Simulation summary

With r2SCAN meta-GGA, we obtain for F6 Ga1 Ta1 in Ia-3, #206 a mean atomic volume of 16.2 Å³/atom.
Calculations on Ba4 Cs1 Si5 in Cmcm, #63 with r²SCAN+rVV10 yield a mean atomic volume of 32.2 Å³/atom.
Calculations on YS (yttrium monosulfide) in P4mm, #99 with r²SCAN+rVV10 yield a mean atomic volume of 22.1 Å³/atom. In the lab, YS (Fm-3m) shows a volume of 20.65 Å³/atom (diffraction).
With r2SCAN meta-GGA, we obtain for Hf5 N8 Sc3 in R-3m, #166 a mean atomic volume of 11.5 Å³/atom.
With r2SCAN meta-GGA, we obtain for Ca2 Pt1 Si1 in Cmcm, #63 a mean atomic volume of 21.9 Å³/atom.
With r2SCAN meta-GGA, we obtain for N6 Ta1 Y5 in C2/m, #12 a mean atomic volume of 13.6 Å³/atom.
With r2SCAN meta-GGA, we obtain for Ca2AuAs in P21/m a mean atomic volume of 24.7 Å³/atom.
Calculations on Cu1 Se4 Tl2 V1 in C2/c, #15 with r²SCAN+rVV10 yield a mean atomic volume of 26.0 Å³/atom.
With r²SCAN+rVV10, we obtain for Ga5 La2 Sr1 in R-3m, #166 a mean atomic volume of 26.1 Å³/atom.
Calculations on Ir2 Mn1 Y2 in Immm, #71 with r2SCAN meta-GGA yield a mean atomic volume of 20.3 Å³/atom.
Calculations on ordered W0.5Mo0.5O3 in P2_1/m, #11 with r²SCAN+U yield a mean atomic volume of 12.9 Å³/atom.
Calculations on Cu2 Pt6 Ta1 in P-31m, #162 with r2SCAN meta-GGA yield a mean atomic volume of 14.9 Å³/atom.